When Zn incorporated on the Al sublattice (Zn_Al) in β-AgAlO2 (substitution level 1/8) is calculated with DFT-HSE06, the calculated widest gap near the Fermi level is 1.356 eV, the calculated gap between filled and empty levels is 0.607 eV, the net spin moment of the cell is 1 μB and the largest spin moment on one atom is 0.412 μB. Experimentally, undoped AgAlO2 (Pna21) has a band gap of 2.83 eV. When N incorporated on the O sublattice (N_O) (next to 2 Cd, 1 Ga and 1 In) in CdInGaO4 (Cm) (substitution level 1/16) is calculated with Hartree-Fock, the calculated widest gap near the Fermi level is 9.688 eV and the calculated gap between filled and empty levels is 9.688 eV. We ran DD-RSH-CAM on scheelite-type CaMoO4 and found that its calculated widest gap near the Fermi level is 6.503 eV and its calculated gap between filled and empty levels is 6.503 eV. When CaMoO4 (I41/a) is measured, the band gap is 3.79 eV (tetragonal scheelite, powder, UV-vis diffuse reflectance). We ran DD-PBE0 on a neutral vacancy on the As sublattice (V_As) (8-fold site) in CsMg4As3 (P4/mmm) (32-atom host supercell) (remark: doubtful) and found that its calculated widest gap near the Fermi level is 0.722 eV, its net spin moment of the cell is 0.500 μB and its largest spin moment on one atom is 0.007 μB. When Pb incorporated on the Ti sublattice (Pb_Ti) in TiBrI2 (Amm2) (substitution level 1/8) is calculated with DFT (LDA) (remark: doubtful), the calculated widest gap near the Fermi level is 0.241 eV. When a neutral vacancy on the Te sublattice (V_Te) (site 1 of 4) in W2MoSe2Te4 (P3m1) (36-atom host supercell) is calculated with DFT (LDA), the calculated widest gap near the Fermi level is 0.234 eV and the calculated gap between filled and empty levels is 0.234 eV. We ran DFT-HSE06 on a neutral Ni-on-Se antisite in a sheet of NiSe2 (36-atom cell) and found that its calculated widest gap near the Fermi level is 0.428 eV and its calculated gap between filled and empty levels is 0.428 eV. We ran PBEsol+D3(BJ) on RbK3Au2Sb2 (Pm) and found that its calculated widest gap near the Fermi level is 0.901 eV and its calculated gap between filled and empty levels is 0.901 eV.